4H-SiC (P6$_3$mc), -1.2% equibiaxial strain in (0001) | GW (G0W0@PBE) | calculated smallest valence-to-conduction band gap at the same k-point 4.282 eV [observed: unstrained SiC (cubic, F-43m): smallest direct gap 6.0 eV (300 K)]
trigonal Zn$_3$MgO$_4$ (P3m1) | LDA | calculated smallest valence-to-conduction band gap at the same k-point 1.162 eV [observed: Zn3MgO4 (alloy, P63mc): band gap 3.83 eV (film, optical absorption)]
orthorhombic TiZrPb$_2$O$_6$ (Pmm2), -0.5% equibiaxial strain in (001) | HSE03 | calculated smallest valence-to-conduction band gap at the same k-point 3.385 eV
rhombohedral TiBi$_2$MgO$_6$ (R$\bar{3}$), +1.5% equibiaxial strain in (0001) | PBEsol | calculated smallest valence-to-conduction band gap at the same k-point 2.459 eV
In2GaAlS6 (P-6m2, No. 187), at 2 gigapascals | GLLB-SC | calculated smallest valence-to-conduction band gap at the same k-point 1.503 eV
trigonal Zn$_2$STe (P3m1) | HSE06 | calculated smallest valence-to-conduction band gap at the same k-point 1.279 eV
WRe2S3Se3, sheet, +1% biaxial strain in its plane | HSE06@PBE | calculated smallest valence-to-conduction band gap at the same k-point 1.038 eV
monoclinic AlGaInSb$_3$ (Cm) | r2SCAN | calculated smallest valence-to-conduction band gap at the same k-point 0.684 eV
orthorhombic InGa$_5$As$_6$ (Pmm2) | HSE06@PBE | calculated smallest valence-to-conduction band gap at the same k-point 0.910 eV
GeHfO4 (Cmmm) | HSE06 | calculated smallest valence-to-conduction band gap at the same k-point 3.355 eV
orthorhombic SnSi$_3$O$_8$ (Immm) | HSE06 | calculated smallest valence-to-conduction band gap at the same k-point 5.673 eV
hexagonal MoW$_3$S$_8$ (P$\bar{6}$m2), +4.5% equibiaxial strain in (0001) | GFN1-xTB (tight binding) (remark: doubtful: the gap is so narrow that the bands may be crossed or inverted) | calculated smallest valence-to-conduction band gap at the same k-point 0.658 eV [observed: Mo0.25W0.75S2 (alloy, P63/mmc): band gap 2.27 eV (1 layer, 300 K, scanning tunnelling spectroscopy)]
monoclinic Cu$_3$In$_2$YO$_6$ (C2/m), +2.4% [001] uniaxial strain | HSE06 | calculated smallest valence-to-conduction band gap at the same k-point 2.331 eV
SnGeO4 (P21212) | PBE | calculated smallest valence-to-conduction band gap at the same k-point 1.053 eV
W2MoSi6 (C222), -2.4% biaxial strain in the (100) plane | HSE06 | calculated smallest valence-to-conduction band gap at the same k-point 1.039 eV
orthorhombic NbBiSr$_2$O$_6$ (Pmm2), cell parameters taken from Ba$_2$BiNbO$_6$ | HSE06@PBE | calculated smallest valence-to-conduction band gap at the same k-point 3.419 eV
rhombohedral GaTe (R3m) | r2SCAN | calculated smallest valence-to-conduction band gap at the same k-point 0.880 eV [observed: GaTe (P63/mmc): smallest direct gap 1.45 eV (film, optical transmission)]
Y2ScAlO6 (P-6m2), +1% biaxial strain in the (0001) plane | HSEsol | calculated smallest valence-to-conduction band gap at the same k-point 4.849 eV
orthorhombic ZnCdF$_4$ (Cmmm), P = 6 GPa | PBE | calculated smallest valence-to-conduction band gap at the same k-point 3.087 eV
tetragonal Hf$_2$SrBaO$_6$ (P4/mmm) | PBEsol0 | calculated smallest valence-to-conduction band gap at the same k-point 5.855 eV
rhombohedral AlY$_2$N$_3$ (R3) | HSE06@PBE | calculated smallest valence-to-conduction band gap at the same k-point 3.647 eV
trigonal GaInN$_2$ (P3m1) | GW (G0W0@PBE) | calculated smallest valence-to-conduction band gap at the same k-point 0.921 eV [observed: In0.5Ga0.5N (alloy, wurtzite, P63mc): band gap 1.75 eV (film, 295 K, optical absorption)]
Hf3SnO8 (Pmm2) | r2SCAN | calculated smallest valence-to-conduction band gap at the same k-point 3.492 eV
Bi$_2$SnTe$_4$, 2D form | HSE06@PBE | calculated smallest valence-to-conduction band gap at the same k-point 1.157 eV